First-principles data

AM05 predicts that K4HgAsP (R3m) has a formation energy per atom of -0.46 eV per atom.
DFT (PBEsol) gives Br replacing S (next to 1 Hg and 3 Zn) in ordered Hg0.5Zn0.5S (P63mc) (site fraction 1/16) a substitution energy E_sub of 0.71 eV.
PBE+D3(BJ) predicts that the (11-20) surface of Ga2Al2C3 (R-3m) (8.4 Å film) has an IP of 4.78 eV.
PET-OMAD-S (machine-learned potential) predicts that a 2D form of TaMoTe3Se has a formation energy per atom of -0.40 eV per atom.
DFT (PBE) gives ordered Hf0.5Zr0.5C(110) surface (P4/mmm) (film thickness 4.7 Å) a surface formation energy of 1.74 J/m^2.
In experiments on HfSiSe (P4/nmm), a = 3.63, c = 8.32 Å. DFT (PBE) predicts that hafnium silicon selenide (HfSiSe) (P4/nmm) (remark: doubtful) has a lattice constant c of 9.229 Å.
DFT (PBEsol) gives epsilon-tantalum mononitride(10-10) surface (P-62m) (film thickness 7.5 Å) an average nearest-neighbor distance ⟨dNN⟩ of 2.078 Å, a slab thickness between the outermost nuclei of 5.591 Å and a min. internuclear distance of 2.044 Å.
DFT (PBE) gives CaPd2Si2 (Fmmm) an electronic density of states near the Fermi level (within about 0.4 eV) of 0.510 states/eV per atom.
Measurements on AlN (P63mc) find a band gap of 6.2 eV (adamantine, 300 K). DFT (PBE) predicts that aluminium nitride (AlN) has a computed E_gap of 4.20 eV.
DFT (PBE) predicts that Hf6NiSb2 (P31m) has an a of 7.715 Å and a lattice constant c of 3.631 Å.
DFT (PBEsol) gives a (001)-oriented film of zirconium oxide (ZrO2) (~8 Å thick) a CBM depth below vacuum of 2.17 eV.
HSE06 hybrid DFT gives O replacing N in rhenium nitride tetrachloride (ReNCl4) (I4) (site fraction 1/4) (remark: doubtful) a computed largest energy gap near the Fermi level of 1.036 eV.
PW91 predicts that tetragonal hafnium dioxide(100) surface (film thickness 3.6 Å) has an IP of 6.08 eV.
revPBE gives HfTaNbC3 (I4mm) a formation energy per atom of -0.78 eV per atom.
DFT (PBEsol) gives a neutral H interstitial in alpha-cristobalite SiO2 (P41212) (24-atom cell) a net spin magnetisation per cell of 1 μB and a largest atomic spin magnetic moment of 0.756 μB.
DFT (PBEsol) predicts that InGaAl2S6 (R3) has a static dielectric constant κ of 18.7.
DFT (PBE) predicts that Sn substituting for Hf in Hf2GeSiTe2 (P-4m2) (1 in 8) has an electronic density of states near the Fermi level (within about 0.4 eV) of 0.270 states/eV per atom.
DFT (PBE) predicts that a neutral Ge-on-C antisite in Si2CGe (P3m1) (36-atom supercell, referenced to the pure elements) has a ΔEf of -0.67 eV.
DFT (PBEsol) predicts that SrCa2F6 (I4/mmm) has an isotropic shear modulus μ (Hill approximation) of 37.83 GPa, a Hill Young's modulus EH of 98.35 GPa, an elastic stiffness constant C11 of 128.2 GPa, an elastic stiffness constant C12 of 66.25 GPa and an elastic stiffness constant C13 of 48.53 GPa.
r²SCAN+D3(BJ) gives Sc2Ta2GaAs (F222) (remark: doubtful: it includes the strain energy of another functional's geometry) a formation energy per atom of -0.63 eV per atom.
DFT (PBEsol) gives a 2D form of Ge4S2SeTe (remark: doubtful) a CBM depth below vacuum of 3.42 eV.
EAM (force field) gives TiMoFe2 (P4/mmm) a cell volume per atom of 13.8 A^3/atom.
PBE+D3(BJ) gives Janus PtSSe (P3m1) (remark: doubtful) an electronic density of states near the Fermi level (within about 0.2 eV) of 0.158 states/eV per atom.
DFT (PBEsol) gives ordered Sn0.5Si0.4Ge0.1 (R3m) (remark: doubtful) an electronic density of states near the Fermi level (within about 0.4 eV) of 0.183 states/eV per atom.
DFT (PBE) gives B replacing C (next to 3 Mo and 3 Ti) in TiMo3Al2C2 (P3m1) (site fraction 1/8) an electronic density of states near the Fermi level (within about 0.4 eV) of 0.456 states/eV per atom.
SevenNet-l3i5 (machine-learned potential) predicts that titanium orthosilicate (TiSiO4) (Pmc21) (remark: without LO-TO splitting) has a highest optical phonon frequency at Γ of 1122 1/cm.
optB88-vdW gives a 2D form of ordered MoS0.5Te1.5 (Pmc21) (number of layers: 1) a computed Eg (direct) of 1.162 eV.
DFT (PBE) gives a neutral Ga vacancy (site 1 of 2) in monoclinic Ga2S3 (Cc) (30-atom cell) a net spin magnetisation per cell of 1 μB and a largest atomic spin magnetic moment of 0.183 μB.
rev-vdW-DF2 gives PbSnO2 (P4mm) a cell volume per atom of 19.0 A^3/atom.
PET-OMAD-S (machine-learned potential) gives TaTi3Si4 (Pmmm) a K0 of 141 GPa.
SevenNet-0 (machine-learned potential) gives the (11-20) surface of GaAl3N4 (R-3m) (5.8 Å film) a surface formation energy of 2.66 J/m^2.
Experimentally, bulk K2SiF6 (Fm-3m) has an optical gap of 9.6 eV (powder, 7.3 K, exciton peak in synchrotron VUV luminescence excitation spectrum). PBE0@PBE gives the (110) surface of cubic K2SiF6 (Fm-3m) (5.7 Å film) a computed Eg (direct) of 9.659 eV.